PET-MAD-S 1.6 (machine-learned potential) run on C15 Pt₂La [Fd3̄m] finished: bulk elastic modulus = 128 GPa
PET-MAD-S 1.6 (machine-learned potential) run on rosiaite-type PbSb₂O₆ finished: volume = 14.8 Å3/atom; vs lab value: volume = 14.49 Å³/atom (diffraction)
PET-OMat-S (machine-learned potential) run on Heusler SnFe₂Ti (remark: without LO-TO splitting) finished: ω_max(Γ) = 254 cm⁻¹
DFT-PBEsol run on Ni₇Hf₄Ge₆ [Im3̄m], -0.8% uniaxial strain along [001] finished: volume = 14.0 Å3/atom
DFT-PBEsol run on Ni₂PdFe₃ [C2/m] finished: a-axis lattice constant = 10.72 Å, lattice constant b = 2.586 Å, c-axis lattice parameter = 5.201 Å, density = 9.299 g/cm3, ⟨d_NN⟩ = 2.460 Å, β (conventional cell) = 104.2 °
CHGNet 0.3.0 (machine-learned potential) run on Ni₂BaAs₂ [C2/m], +2% biaxial strain in the (001) plane, other dimensions held finished: strain energy = 4.842 meV per atom, average in-plane stress (tensile positive) = 1.903 GPa
MACE-MPA-0+D3(BJ) (machine-learned potential) run on AlBN₂ [P6̄m2], at 2 GPa finished: lowest Γ-point phonon frequency excluding acoustic modes (imaginary reported as negative) = -291.8 cm⁻¹
DFT-PBEsol run on Ti₅ZrN₆ [C2/m] finished: mean density of states in a window of roughly ±0.4 eV centred on E_F = 0.396 states/eV per atom
DFT-PBE run on Ti₂CsP₂ [I4/mmm] finished: mean density of states in a window of roughly ±0.2 eV centred on E_F = 0.631 states/eV per atom
DFT-PBEsol run on Ti₇HfSi₇Ge [Pm] finished: mean density of states in a window of roughly ±0.4 eV centred on E_F = 0.392 states/eV per atom
PBEsol+D3 run on Sb₃AlN₃As [P3m1] (remark: doubtful) finished: mean density of states in a window of roughly ±0.2 eV centred on E_F = 0.285 states/eV per atom
DFT-PBE run on Ga₃PAs₂ [P3m1] finished: bulk elastic modulus = 66 GPa
PET-MAD-S 1.6 (machine-learned potential) run on Cs₃Cl₂Br [P6̄m2] finished: volume = 44.3 Å3/atom
DFT-r2SCAN run on Cu₅IrWTi₃ [Amm2], at 8 GPa finished: a-axis lattice constant = 4.334 Å, lattice constant b = 4.316 Å, c-axis lattice parameter = 14.10 Å, density = 10.54 g/cm3, ⟨d_NN⟩ = 2.541 Å
PET-MAD-S 1.6+D3(BJ) (machine-learned potential) run on Ga₂TeSe [R3m] finished: bulk elastic modulus = 29 GPa
DFT-PBE run on Ga₃FeYGe [I4mm] finished: a-axis lattice constant = 4.244 Å, c-axis lattice parameter = 24.05 Å
PET-OMAD-S (machine-learned potential) run on CuPd₃ [Cmmm], +1.6% biaxial strain in the (001) plane finished: volume = 14.1 Å3/atom
PBEsol+D3(BJ) run on Sb₂SSeI₂ [Pmn2₁], -3% biaxial strain in the (001) plane, other dimensions held finished: reciprocal of the direction-averaged inverse hole effective mass = 0.852 m_e
DFT-PBE run on In4GaN3As2 [R3m], at 5 GPa finished: relative change in volume ΔV/V_0 = -5.664 %
DFT-r2SCAN run on Co₆NbTi [P4/mmm], +1.5% biaxial strain in the (001) plane, other dimensions held finished: calculated energy gap = 0.00 eV
DFT-PBE run on Ta₆BSi₂ [P6̄2m] finished: density = 13.65 g/cm3, ⟨d_NN⟩ = 2.556 Å, a-axis lattice constant = 6.942 Å, c-axis lattice parameter = 3.360 Å, average first-shell bond length around the Ta site = 2.775 Å
DFT-PBE run on ZnMgO₂ [R3m], -4.5% biaxial strain in the (0001) plane (remark: without LO-TO splitting) finished: ω_max(Γ) = 568 cm⁻¹
HSEsol run on GaIn₃Se₃S [P3m1], -1.5% biaxial strain in the (0001) plane finished: calculated energy gap = 1.40 eV
MS2 run on Ir₂Si [P6₃/mmc], at 5 GPa finished: mean density of states in a window of roughly ±0.2 eV centred on E_F = 0.456 states/eV per atom